## rhombohedral KNbO3 (space group R3m), at 2 GPa
optB88-vdW results
electron effective mass m*: 0.67 m_e

## trigonal BeZnSeTe (space group P3m1, no. 156), (0001) plane strained biaxially by +1.5%
PBEsol results
strain energy: 3.973 meV atom⁻¹
⟨σ_∥⟩ (tension positive): 1.942 GPa

## wurtzite InN (space group P63mc), +3% biaxial strain in the (0001) plane
PBEsol on HSE06 bands+SOC results
orientation-averaged electron mobility at 300 K: 5203 cm²/(V s)
average electron mobility μ_e parallel to the strain plane at 300 K: 5727 cm²/(V s)
mobility of electrons along the normal to the strained plane at T = 300 K: 4155 cm²/(V s)
direction-averaged hole drift mobility at 300 K: 83.46 cm²/(V s)
mean μ_p within the strained plane at T = 300 K: 48.98 cm²/(V s)
component of the hole mobility tensor normal to the strained plane at 300 K: 152.4 cm²/(V s)
expt.: InN (wurtzite, P63mc): electron mobility 3200 cm²/(V s) (298 K, low doping); unstrained InN (wurtzite, P63mc): hole mobility 30 cm²/(V s) (300 K)

## breithauptite (NiSb) (space group P63/mmc), at 15 GPa
PET-OMat-S (machine-learned potential) results
cell volume per atom: 16 Å³ per atom
expt.: NiSb (P63/mmc) at ambient pressure: volume 17.28 Å³/atom (diffraction)

## trigonal Zr₂VN₃ (space group P3̄m1, no. 164)
r2SCAN results
remark: doubtful
cell volume per atom: 11 Å³ per atom

## tetragonal BeZnS₂ (space group P4̄m2, no. 115), +1% strain applied along the [100] axis
PW91 results
hole effective mass m_h* harmonically averaged over directions: 0.447 m_e

## rock-salt SrTe (space group Fm-3m), +2.4% biaxial strain in the (111) plane
PBEsol results
longitudinal sound velocity v_l (polycrystalline): 3.512 km/s
polycrystalline shear wave velocity: 2.069 km/s
Debye temperature from elastic wave velocities: 205.0 K

## tetragonal TiCuAl₂ (space group P4/mmm, no. 123)
MACE-MPA-0 (machine-learned potential) results
heat of formation: -0.4 eV per atom